Calculated properties

Y3AlC3 [Pmma] was studied in r²SCAN+rVV10, where its formation energy from the elements equals -0.53 eV per atom.
barium lead telluride (BaPbTe2) [R-3m] was studied in r²SCAN+rVV10, where its ρ equals 6.42 g/cm3, its formation energy with respect to competing phases equals 33 meV/atom and its cohesive energy per atom equals 3.83 eV per atom.
BaBeSiO4 [P63] was studied in HSE, where its calculated Eg equals 6.51 eV.
Within r²SCAN, GdSc2Be3Si3 [P-6m2] is found to have a ρ of 4.12 g/cm3, a formation energy with respect to competing phases of 8 meV/atom, a cohesive energy per atom of 4.80 eV per atom and a density of states at the Fermi energy of 0.38 per eV per atom.
copper technetium oxide (Cu2TcO3) [C2/m] was studied in r²SCAN, where its mean atomic volume equals 12.0 A^3/atom.
Within r²SCAN+rVV10, CsNaSiF6 [F-43m] is found to have a ρ of 3.46 g/cm3, a formation energy with respect to competing phases of 73 meV/atom and a cohesive energy per atom of 4.69 eV per atom.
Experimentally, NaAsS2 (P21/c) has a band gap of 2.23 eV. NaAsS2 [P21/c] was studied in HSE, where its calculated Eg equals 2.02 eV.
Within r²SCAN+U, sodium nickel iridium oxide (Na2NiIrO4) [P2/m] is found to have a mean atomic volume of 10.7 A^3/atom.
Within r²SCAN+rVV10, RbW3Te3 [P63/m] (no spin) is found to have a ρ of 8.72 g/cm3, a cohesive energy per atom of 5.18 eV per atom and a density of states at the Fermi energy of 0.154 per eV per atom.
Within HSE, ordered Na0.5Li0.5LuO2 [I-4m2] is found to have a formation energy from the elements of -2.93 eV per atom.
Within r²SCANh, NaSbO2 [C2/c] is found to have a calculated Eg of 2.40 eV.
Within r²SCAN+rVV10, cesium thorium bromide (Cs2ThBr6) [P-3m1] is found to have a formation energy from the elements of -2.09 eV per atom.
thallium lutetium fluoride (TlLuF6) [Amm2] was studied in HSE, where its calculated Eg equals 4.17 eV.
Within GGA-PBE, cubic Laves phase EuPt2 is found to have a calculated Eg of 0.00 eV.
nickel thorium sulfide (NiThS) [P63/mmc] was studied in r²SCAN, where its calculated Eg equals 0.00 eV.
Within r²SCAN, La3SiBi2 [Cmcm] is found to have a largest atomic magnetic moment of 0.13 μB, a magnetic polarization J of 0.03 T, a magnitude of the spin polarisation P at the Fermi energy of 4 % and a magnetic energy difference ΔE = E_other − EFM (lowest-energy other order) of 7 meV per magnetic atom.